Simulation summary

crystal; space group; case; expt.; functional; remark; result
IRb; Pm3̄m; lattice fixed to that of KI; unstrained IRb (Fm-3m): electronic permittivity = 2.59, refractive index = 1.608 (at 10000 nm); LDA; -; "mean clamped-ion dielectric constant 3.770; long-wavelength index of refraction (isotropic average) 1.942; birefringence n_∥ − n_⊥ relative to the optic axis 0.000"
Al₂LaO₆Y; R32; (0001) biaxial strain, ε_∥ = -1.5%, ε_⊥ = 0; -; HSE06@PBE; -; calculated VBM–CBM gap 6.56 eV
CdI2-type HfSe₂; -; +2.4% shear deformation between [112̄0] and [0001]; -; PBE+D3(BJ); without LO-TO splitting; ω_max(Γ) 220 cm^-1
CuN₂RbTi; P4̄m2; under uniaxial strain of +0.75% in the [001] direction; -; PET-OMAD-S (machine-learned potential); -; cell volume per atom 16.4 Å³ per atom
PbMoO2S; P4/mmm; -; -; WC; -; density of states within about 0.2 eV of the Fermi energy 0.544 states/eV per atom
InGaP2; P3m1; -2% uniaxial strain along [1-100]; -; GFN1-xTB (tight binding); -; cell volume per atom 24.0 Å³ per atom
AlBN₂; P6̄m2; P = 4 GPa; -; r2SCAN; -; m_e* 0.63 m₀
TiNiSi2; P4/mmm; -; -; PBE; -; formation energy per atom -0.51 eV per atom